Calculated properties

## ZrN (space group P63/mmc)
optB88-vdW results
V/N: 12.3 Å³/atom
lab value: ZrN (Fm-3m): volume 11.99 Å³/atom (diffraction)

## monoclinic intermetallic Sc2Ta2AuAg (space group Cm)
SevenNet-0 (machine-learned potential) results
Hill shear modulus: 29.78 GPa
polycrystalline Young's modulus (Hill): 82.35 GPa
ω_max(Γ) of the simulation cell: 227.1 cm-1

## tetragonal indium aluminum nitride InAlN2 (space group I-42d)
HSE06@PBE results
calculated band gap: 2.36 eV
lab value: Al0.5In0.5N (alloy, wurtzite, P63mc): optical gap 2.56 eV (film, sputtered on sapphire, degenerate n-type 10^20-10^21 cm-3, Burstein-Moss shifted)

## trigonal potassium platinum carbide K2PtC2 (space group P-3m1)
PBEsol results
V/N: 23.4 Å³/atom

## RbCl (space group Pm-3m)
RPBE results
bulk elastic modulus: 15 GPa
lab value: bulk modulus 18.2 GPa (CsCl structure, high-pressure phase, equation-of-state fit extrapolated to zero pressure, high-pressure X-ray diffraction)

## NbN (space group I41md)
PBEsol results
ΔE_f: -1.34 eV atom⁻¹
lab value: NbN (phase not stated): formation enthalpy -59 kcal/mol (298 K)

## tetragonal copper silver aluminum selenide CuAgAl2Se4 (space group I-4), 1/1 superlattice
PBE results
effective mass of electrons: 0.12 m0

## tetragonal intermetallic Bi2Zn (space group I4/mmm)
LDA results
density of states N(E) averaged over approximately E_F ± 0.4 eV: 0.480 states/eV per atom

## CsRbCu2S4 (space group C2/m), 2 + 2 superlattice
PBEsol results
V/N: 32.7 Å³/atom

## hexagonal cesium vanadium iodide CsVI3 (space group P63/mmc)
PET-OMat-S+D3(BJ) (machine-learned potential) results
ΔE_f: -1.17 eV atom⁻¹

## molybdenum(IV) sulfide, 2D slab, parallel bilayer, S-on-S stacking
non-SCC DFTB+LJ (tight binding) results
calculated band gap: 2.08 eV

## tetragonal intermetallic RhPt (space group P4/mmm), 1/1 superlattice
PBE results
density of states N(E) averaged over approximately E_F ± 0.4 eV: 1.671 states/eV per atom
direction-averaged ω_p: 8.771 eV
intraband plasma energy for polarisation parallel to the basal plane: 8.643 eV
c-axis Drude plasma frequency: 9.021 eV
direction-averaged ρλ: 3.332 10⁻¹⁶ Ω m²
ρ_0λ within the basal plane: 3.400 10⁻¹⁶ Ω m²

## PtNiGe2 (space group Pmc21)
r²SCAN results
remark: doubtful: it includes the strain energy of another functional's geometry
ΔE_f: -0.37 eV atom⁻¹

## VTeSe, sheet
HSE06 results
total magnetic moment per atom: 0.33 μB/atom

## WO2, sheet, two layers, parallel, O over a hollow
PBE0@PBE results
calculated band gap: 2.70 eV

## Fe2CuPtNi4 (space group P2/m), 1 + 1 superlattice
RPBE results
total magnetic moment per atom: 1.08 μB/atom

## cadmium indium aluminum sulfide CdInAlS4, 2D slab, two monolayers stacked with a 180° twist, sulfur above sulfur
PBE+D3(BJ) results
interlayer binding energy of the bilayer: 0.172 J/m²

## tetragonal intermetallic FeRuCo3Ni3 (space group P-4m2), 1/1 superlattice
PBE results
ΔE_f: 0.05 eV atom⁻¹

## cubic intermetallic AgLi2Bi (space group Fm-3m)
r2SCAN+D3(BJ) results
remark: doubtful: the cell's symmetry or starting geometry may have kept it from a lower structure
density of states N(E) averaged over approximately E_F ± 0.4 eV: 0.237 states/eV per atom

## tetragonal magnesium cadmium oxide MgCdO2 (space group P-4m2)
WC results
ΔE_f: -1.87 eV atom⁻¹

## hexagonal lithium scandium selenide LiScSe2 (space group P-6m2)
PET-MAD-S 1.6 (machine-learned potential) results
bulk elastic modulus: 50 GPa

## trigonal Ta2TiWC2N2 (space group P3m1), 1/1 superlattice
r²SCAN results
calculated band gap: 0.00 eV

## Pd2SiGe (space group Pmc21), 1 + 1 superlattice
PET-OMAD-S (machine-learned potential) results
V/N: 15.2 Å³/atom

## trigonal intermetallic LaCeCu2Sn2 (space group P-3m1), 1/1 superlattice
PBE results
remark: doubtful: the average over energy may be far from the value at the Fermi level itself, and can even change the other way
density of states N(E) averaged over approximately E_F ± 0.4 eV: 1.205 states/eV per atom
spin polarization near the Fermi level: 50.22 %